First-principles data

PBEsol run on MnRhSi (Pnma) finished: volume per atom = 13.2 A^3/atom
PW91 run on wurtzite SnC, -0.75% biaxial strain parallel to (0001) finished: electron effective mass m* = 0.08 m_e
HSE06@PBE run on PbSi₃C₄ (P3m1) finished: calculated bandgap = 1.31 eV
SevenNet-0 (machine-learned potential) run on LiNbS₂ (P6̄m2) finished: aggregate shear-wave velocity VS = 2.091 km/s, Debye temperature from elastic constants = 278.1 K
PBE run on GeTiCSn (Pmm2), same cell size and shape as GePbCSn finished: net magnetic moment μ = 0.11 μB/atom
HSE06 run on ordered HgS₀.₆Se₀.₄ (I4̄m2), same cell size and shape as Cd₅S₃Se₂ finished: calculated bandgap = 0.19 eV
PBE run on PtSi (P213) finished: ρ = 12.16 g cm⁻³, average nearest-neighbor distance ⟨dNN⟩ = 2.464 angstrom, cell parameter a = 4.958 angstrom, average distance from the Pt site to its 13 nearest neighbors = 2.914 angstrom; vs experiment: PtSi (MnP type, Pnma): density = 12.4 g/cm³
r2SCAN+D3(BJ) run on TiSiP₂I₂ (Pm) finished: volume per atom = 26.4 A^3/atom
Tersoff (force field) run on Ge-IV, at 4 GPa (remark: without LO-TO splitting) finished: highest-frequency Γ mode without LO–TO splitting = 313 cm-1; vs experiment: Ge (Fd-3m) at ambient pressure: highest zone-centre phonon = 301 cm⁻¹ (Raman spectroscopy)
MACE-MPA-0 (machine-learned potential) run on PtPd₂NiSi₄ (P4mm), -2.4% biaxial strain parallel to (001) finished: volume per atom = 13.3 A^3/atom
PBE+U run on Li₂TaNbO₆ (C2/m) finished: volume per atom = 12.6 A^3/atom
PBE run on Ca₂PdO₃ (Immm), same cell size and shape as Sr₂PdO₃ finished: average nearest-neighbor distance ⟨dNN⟩ = 2.179 angstrom, average distance from the Ca site to its 7 nearest neighbors = 2.642 angstrom